DFT results

At the r²SCAN+rVV10 level, layered LiRhO2 [R-3m] shows an average volume per atom of 9.3 Å3/atom. At the r²SCAN+rVV10 level, Cd3ZnSe4 [I-42m, tetragonal] shows an average volume per atom of 26.8 Å3/atom. At the r²SCAN+rVV10 level, Cu16Hg7RuSi8Te24S8 [Cm, monoclinic] shows an average volume per atom of 24.9 Å3/atom. At the DFT-r2SCAN level, SrNiGe2 [Cmcm, orthorhombic] shows an average volume per atom of 19.7 Å3/atom. According to DFT-r2SCAN, Heusler Ni2NbGa has an average volume per atom of 13.1 Å3/atom. According to r²SCAN+rVV10, Mn3(PO4)2 [P21/c] has an average volume per atom of 12.0 Å3/atom. Measurements on it find a volume of 12.00 Å³/atom (diffraction). According to DFT-r2SCAN, tantalum diantimonide [C2/m, monoclinic] has an average volume per atom of 22.8 Å3/atom. At the DFT-r2SCAN level, ZnInAsSe [Pca21, orthorhombic] shows an average volume per atom of 25.6 Å3/atom. According to r²SCAN+rVV10, IrW7Se16 [Amm2, orthorhombic] has an average volume per atom of 20.8 Å3/atom. According to DFT-HSE06, CuHg2InSe4 [I-42m, tetragonal] has an average volume per atom of 27.1 Å3/atom. At the r²SCAN+rVV10 level, HfTa2C [Cmmm, orthorhombic] shows an average volume per atom of 15.9 Å3/atom. At the DFT-r2SCAN level, CaBiO2Cl [P21/m, monoclinic] shows an average volume per atom of 19.8 Å3/atom. According to DFT-r2SCAN, Ge3Te4 [R-3m] has an average volume per atom of 28.0 Å3/atom. According to r²SCANh, CuGeON [Pmc21, orthorhombic] has an average volume per atom of 13.1 Å3/atom. At the r²SCAN+rVV10 level, Eu3Tl2 [P4/mbm] shows an average volume per atom of 32.9 Å3/atom. At the DFT-r2SCAN level, BaNiGe [Pnma, orthorhombic] shows an average volume per atom of 25.3 Å3/atom. Measurements on BaNiGe (Pnma) find a volume of 25.03 Å³/atom (293 K, diffraction).